First-principles data

LDA predicts that AsI3 in R-3 has a calculated lowest direct band-gap energy E_dir of 2.106 eV.
RPBE predicts that Co4Ni4Ge3Si5 in Pm has an electronic density of states near the Fermi level (within about 0.4 eV) of 0.383 states/eV per atom.
GGA-PBEsol predicts that Sr2Cu3O5 in Immm (-3% biaxial strain in the (100) plane, other dimensions held) has a calculated electronic band gap of 0.00 eV.
PET-MAD-S 1.6+D3(BJ) (machine-learned potential) gives AlBNSb in P-6m2 a lowest Γ-point phonon frequency excluding acoustic modes (imaginary reported as negative) of -143.1 cm⁻¹.
GGA-PBEsol predicts that BaSr2Ti3O9 in Cmmm (+2% biaxial strain in the (001) plane, other dimensions held) has a mean biaxial stress (tension positive) of 7.878 GPa.
r²SCAN predicts that Cd2STe in P3m1 has a calculated electronic band gap of 0.47 eV.
PET-OMat-S (machine-learned potential) predicts that Ti2Te3 in P-31c has a heat of formation of -0.73 eV atom⁻¹.
GGA-PBE gives Cs2Sr2Cl3I3 in P-4m2 (remark: without LO-TO splitting) a highest-frequency Γ mode without LO–TO splitting of 243 cm⁻¹.
GGA-PBE gives ScAuGe in P6_3mc a cell volume per atom of 19.0 Å3/atom. As measured, ScAuGe (P63mc) has a volume of 18.34 Å³/atom (diffraction).
MACE-MPA-0 (machine-learned potential) predicts that TaNb2W3C5 in Cm has a cell volume per atom of 11.8 Å3/atom.
LDA gives BaMg2Bi2 in P-3m1 a calculated electronic band gap of 0.44 eV.
GGA-PBE predicts that TiWO5 in Amm2 ((001) in-plane biaxial strain of -1.2%) has a calculated electronic band gap of 0.00 eV.
GGA-PBE gives Mg3Zn3SSe5 in Cm (biaxially strained by +2.25% in the (001) plane, cell otherwise fixed) a harmonic mean of the directional hole effective masses of 0.381 mₑ, a strain-induced change in total energy of 8.563 meV per atom and a mean biaxial stress (tension positive) of 2.459 GPa.
PBE0@PBE gives a free-standing 2D crystal of ZrNCl (-1.5% in-plane uniaxial strain perpendicular to the shortest lattice vector) a calculated lowest direct band-gap energy E_dir of 4.128 eV.
optB88-vdW predicts that W2Mo2SeTe7 in Pm (-1% biaxial strain in the (001) plane) has a calculated electronic band gap of 0.00 eV.
rev-vdW-DF2 predicts that MgGe3O4 in P4mm has an electron band mass of 0.45 mₑ.
bond-order (force field) predicts that Cd3SeTe2 in I-4m2 (uniaxially strained by -2.4% along [100]) has a strain-induced change in total energy of 2.566 meV per atom and an applied uniaxial stress (σ > 0 for tension) of -1.044 GPa.
PBE+D4 gives hexagonal Ag2O (uniaxially strained by +1% along [11-20]) a cell volume per atom of 14.1 Å3/atom. In experiments on unstrained Ag2O (Pn-3m), the volume is 17.98 Å³/atom (diffraction).
HSE06@PBE gives Na4Br3Cl in Pm-3m ((001) in-plane biaxial strain of +1%) a calculated lowest direct band-gap energy E_dir of 5.501 eV.
GGA-PBE predicts that Ga2CS in R3m (uniaxially strained by +1% along [0001]) has an electron band mass of 0.33 mₑ.
SevenNet-0+D3(BJ) (machine-learned potential) gives Pb2ZrTiO6 in P2_1/c (remark: without LO-TO splitting) a highest-frequency Γ mode without LO–TO splitting of 777 cm⁻¹.
PET-OMAD-S (machine-learned potential) predicts that InP in P6_3/mmc has a cell volume per atom of 20.7 Å3/atom. In the lab, InP (F-43m) shows a volume of 25.03 Å³/atom (diffraction).
GGA-PBE gives Mg3CdZn2O6 in Cm ((001) in-plane biaxial strain of +2%) a cell volume per atom of 13.2 Å3/atom.
GGA-PBEsol predicts that B2 RuTi has a cell volume per atom of 14.1 Å3/atom. When it is measured, the volume is 14.42 Å³/atom (diffraction).